With PBEsol on HSE06 bands + spin-orbit coupling, we obtain for YRhTe (F-43m) (-1.6% biaxial strain in the (111) plane) an isotropic average of the electron mobility at room temperature of 415.4 cm²/(V s), an average electron mobility in the strained plane at room temperature of 242.9 cm²/(V s), a μe,⊥(300 K) along the strain-plane normal of 760.4 cm²/(V s), a μp at room temperature (isotropic average) of 1040 cm²/(V s), a mean mobility of holes parallel to the strained plane at room temperature of 1245 cm²/(V s) and a μp normal to the strained plane at room temperature of 628.6 cm²/(V s).
With r²SCAN+D3(BJ), we obtain for KGaSiS₄ (I4̄) a reciprocal of the direction-averaged inverse hole effective mass of 1.715 mₑ.
Calculations on chalcopyrite MgSiP₂ (uniaxial strain ∥ [110]: +1%) with DFT-PBEsol yield a wavenumber of the lowest-lying optical phonon at the Brillouin zone centre (negative if imaginary) of 115.5 cm-1.
Calculations on GaGeO3 (P-31m) (-3.6% uniaxial strain along [11-20], other dimensions held) with DD-PBE0 yield a calculated band-gap energy of 5.32 eV.
Calculations on alpha-SnS (Pnma) (+3% (001) biaxial strain) with MACE-MPA-0 (machine-learned potential) yield an atomic volume of 26.8 Å³ per atom. In the lab, unstrained SnS (Pnma) shows a volume of 24.19 Å³/atom (diffraction).
With WC, we obtain for Cu₂GaAlSe₂S₂ (P1) an atomic volume of 20.1 Å³ per atom.
With DFT-r2SCAN, we obtain for Ba₂SrLa₄O₉ (R3) (remark: doubtful) a reciprocal of the direction-averaged inverse hole effective mass of 2.920 mₑ.
Calculations on SrB2PtO6 (R-3) (at 4 GPa) with DFT-r2SCAN yield a static dielectric constant κ of 8.1.
Calculations on K₂SnBrI₃ (Immm) with GW (G0W0@HSE06) yield a calculated direct band gap of 1.994 eV.
With DFT-r2SCAN, we obtain for Nb₃Te₄ (P6₃/m) a DOS near EF (about ±0.4 eV) of 0.417 states/eV per atom.
Calculations on GeO (P2₁3) with DFT-r2SCAN yield an atomic volume of 14.4 Å³ per atom.
Calculations on SrCO₃ (R3m) (-1.5% (112̄0) biaxial strain) with DFT-r2SCAN yield a calculated band-gap energy of 5.10 eV.
Calculations on InAlN₂ (R3m) (-1.6% (101̄0) biaxial strain) with DD-RSH-CAM yield a calculated band-gap energy of 2.22 eV. As measured, Al0.5In0.5N (alloy, wurtzite, P63mc) has an optical gap of 2.56 eV (film, sputtered on sapphire, degenerate n-type 10^20-10^21 cm-3, Burstein-Moss shifted).
With HISS, we obtain for TiS₂ (P4₂/mnm) (remark: doubtful) a calculated direct band gap of 0.695 eV.
Calculations on SiS₂ (P3₂21) (pressure: 1.5 GPa) with r²SCAN+D3(BJ)-ATM yield a static dielectric constant κ of 8.4.
With PBEsol+SOC, we obtain for ZrAuGa (F-43m) a CBM effective mass of 0.38 mₑ.
Calculations on ZrPtGa (P6₃/mmc) (uniaxial strain ∥ [112̄0]: -0.75%) with DFT-HSE06 (remark: without LO-TO splitting) yield a top zone-centre optical mode of 251 cm-1.
Calculations on Zr6Ta3IrRh2 (Cmmm) with DFT (LDA) (remark: doubtful: it includes the strain energy of another functional's geometry) yield an excess enthalpy over a mechanical mixture of P4/mmm Zr₂TaRh and P4/mmm Zr₂TaIr of -4.121 meV per atom.
With DFT-PBEsol, we obtain for CsHgInF₆ (P312) a static dielectric constant κ of 6.6.
Calculations on Au (Im-3m) with PET-OMAD-S (machine-learned potential) yield an atomic volume of 17.0 Å³ per atom. As measured, Au (Fm-3m) has a volume of 16.96 Å³/atom (diffraction).
Calculations on Hf₃SnC (Pm3̄m) with LAK yield an atomic volume of 18.7 Å³ per atom.
Calculations on TaRhPtZn (I-4m2) with DFT-r2SCAN yield an E_f of -0.67 eV per atom.
Calculations on Rb₂AuI (R3̄m) with GAM yield a wavenumber of the lowest-lying optical phonon at the Brillouin zone centre (negative if imaginary) of 39.38 cm-1, an average electronic part of the relative permittivity of 3.099, a directionally averaged long-wavelength refractive index of 1.760 and a birefringence (ne − no) of -0.011.
Calculations on CdLu₃N (Pm3̄m) with DFT-PBEsol yield a Poisson's ratio νH in the Hill approximation of 0.206, a polycrystalline longitudinal sound velocity of 4.228 km/s, a polycrystalline shear wave velocity of 2.571 km/s and a θD from elastic constants of 312.3 K.
Calculations on SrAuGa₂Sn (Imm2) with DFT-HSE06 yield a DOS near EF (about ±0.2 eV) of 0.269 states/eV per atom.
Calculations on Cr₂MoFe (Fm3̄m) with MACE-MPA-0 (machine-learned potential) (remark: not the ground state) yield an E_f of 0.16 eV per atom.
With DFT (LDA), we obtain for Lu2ZnIn (P4/mmm) a calculated band-gap energy of 0.00 eV.
Calculations on Ti₃AlCN (P3̄m1) with PET-OMAD-S (machine-learned potential) yield an E_f of -1.18 eV per atom.
With DFT-r2SCAN, we obtain for AlSiAs (Cm) a cell length a of 6.847 Å, a b-axis length of 3.957 Å, a c of 9.778 Å, a ρ of 3.259 g/cm³, a mean nearest-neighbour distance of 2.417 Å and an average distance from As to its 4 nearest neighbors of 2.436 Å.
With DFT (LDA), we obtain for Cd₂SiS₄ (I4̄2m) (uniaxial strain ∥ [100]: +3%) an atomic volume of 23.3 Å³ per atom.
Calculations on LaYSe4 (C2/m) with DFT-HSE06 yield a θD from elastic constants of 216.3 K.
With DFT-HSE06, we obtain for K₃ScCl₆ (R3̄) (uniaxial strain ∥ [0001]: +0.8%) a wavenumber of the lowest-lying optical phonon at the Brillouin zone centre (negative if imaginary) of 53.73 cm-1.